Calculated properties

Formula; Space group; Theory; G-modulus [GPa]; Young's modulus [GPa]; observed
Zr3B4S; R-3m; r2SCAN; 162; 384; -
CrGeMoO₆; P4₂nm, no. 102; r2SCAN+U; 130; 332; -
Sc₄HfN₅; Immm, no. 71; r2SCAN; 179; 424; -
Bi₈Ni₈O₂₃; Pmn2₁, no. 31; r2SCAN; 59; 151; -
Ti2B2C; R-3m; r2SCAN; 236; 541; -
PdO₂; Pnnm, no. 58; r2SCAN; 93; 243; -
NaGa₂As₂; R3̄m, no. 166; r2SCAN; 27; 69; -
NaVW₂S₆; P6₃/mcm, no. 193; r2SCAN+rVV10; 34; 84; -
Sc₃N₂Se; P6₃/mmc, no. 194; r2SCAN; 115; 277; -
vaterite CaCO₃ (C2 model); -; r2SCAN; 28; 74; CaCO3 (R-3c): shear modulus 32 GPa (295 K, Voigt-Reuss-Hill average of measured elastic constants), Young's modulus 88.3 GPa (polycrystal, 298 K, pressed powder compact, extrapolated to zero porosity, four-point beam flexure)
MgGaAlO₄; P4₁22, no. 91; r2SCAN; 96; 246; -
Nb₂ON₂F; P1̄, no. 2; r2SCAN; 92; 243; -
In₆WO₁₂; R3̄, no. 148; r2SCAN; 70; 184; -
KFePtO₄; P1̄, no. 2; r2SCAN+U; 33; 86; -
Rb₂AgVSe₄; Fddd, no. 70; r2SCAN+rVV10; 8; 22; -
infinite-layer LaNiO₂; -; r2SCAN+U; 72; 187; -